DFT results

| Formula | Symmetry | Case | Theory | Result | lab value |
|---|---|---|---|---|---|
| Ca5Ge5Si2 | C2/m | - | DFT (r2SCAN) | partial DOS of Ca 3d states at EF per eV and Ca atom 0.30; partial DOS of Ge 4s states at EF per eV and Ge atom 0.040; partial DOS of Ge 4p states at EF per eV and Ge atom 0.38; partial DOS of Si 3p states at EF per eV and Si atom 0.37 | - |
| Sr2SnSe3 | C2/c | - | r2SCAN+rVV10 | hole effective mass along b 0.20 m_0; hole band mass in a direction inclined at 3° to [100] 4.2 m_0; effective mass of holes at 3° to the ab-plane normal 11 m_0 | - |
| Ti4SiP | P4/mcc | - | DFT (r2SCAN) | absorptive part of the interband relative permittivity at 3 eV 13; absorptive part of the interband relative permittivity at 5 eV 9.3 | - |
| Fe(IO3)3 | P63 | - | DFT (r2SCAN) | rate of change of the band gap with pressure -39.9 meV/GPa; calculated band gap volume deformation potential 1.23 eV; calculated aV (lowest direct gap) 1.00 eV; volume scaling exponent of the magnetic moment 0.01; inverse volume compressibility 30.7 GPa | bulk modulus = 55 GPa (synchrotron powder X-ray diffraction) |
| Pd3PtAg4 | Immm | - | DFT (r2SCAN) | calculated band-gap energy (incl. SOC) 0.00 eV | - |
| NiNb3(PO4)6 | P1 | - | r2SCAN+U | calculated direct gap Eg^dir 0.51 eV | - |
| BaMgAg | Pnma | - | DFT (r2SCAN) | zz component of the Ba electric-field-gradient tensor in its principal axis system 4.81 ×10²¹ V/m²; EFG asymmetry parameter η at the Ba site 0.55; Ba quadrupolar coupling constant CQ (absolute value) 27.4 MHz; frequency of the uppermost Ba NQR line 14.4 MHz; zz component of the Mg electric-field-gradient tensor in its principal axis system -0.28 ×10²¹ V/m²; EFG asymmetry parameter η at the Mg site 0.44 | - |
| MnAgZn2 | P4/mmm | - | DFT (r2SCAN) | mean atoms-in-molecules (AIM) basin volume for Mn 13.5 Å³; mean atoms-in-molecules (AIM) basin volume for Ag 17.4 Å³; mean atoms-in-molecules (AIM) basin volume for Zn 14.5 Å³ | - |
| Zr2Pd2In | P4_2/mnm | - | DFT (r2SCAN) | modulus of rigidity 46.4 GPa; modulus of elasticity in tension 125 GPa; Poisson's ratio ν 0.35; density ρ 8.80 g/cm³; inverse volume compressibility 139 GPa; universal anisotropic index 0.09 | - |
| Na3Al2As3 | Cmcm | - | DFT (r2SCAN) | zz component of the Al electric-field-gradient tensor in its principal axis system -2.35 ×10²¹ V/m²; EFG asymmetry parameter η at the Al site 0.43; Al quadrupolar coupling constant CQ (absolute value) 8.32 MHz; frequency of the uppermost Al NQR line 2.41 MHz | - |
| NbI2F2 | Immm | - | r2SCAN+rVV10 | atomic volume 25.6 Å³/atom | - |
| Hg2Pt3SnS6 | P-3m1 | - | hybrid DFT (HSE06) | calculated band gap 0.00 eV | - |
| YSc2Pt9 | P4/mmm | - | DFT (r2SCAN) | first-neighbor distance r(Pt–Pt) 2.80 angstrom; nearest-neighbour Sc–Pt distance 2.80 angstrom; nearest-neighbour Y–Pt distance 2.84 angstrom | - |
| Ta4SiC2As | P-6m2 | - | DFT (r2SCAN) | color coordinate L* 79; CIELAB red-green coordinate a* 4; CIELAB b* (+ yellow, − blue) 5; C* (CIELAB color) 7 | - |
| FeRuSi2 | Pmma | 57Fe Mössbauer spectrum | DFT (r2SCAN) | Fe Mössbauer isomer shift with respect to α-iron 0.28 mm/s; iron quadrupole splitting Δ 0.32 mm/s; zz component of the Fe electric-field-gradient tensor in its principal axis system 1.86 ×10²¹ V/m²; EFG asymmetry parameter η at the Fe site 0.38 | - |
| K2PuO3 | C2/m | - | DFT (r2SCAN) | atomic volume 17.2 Å³/atom | - |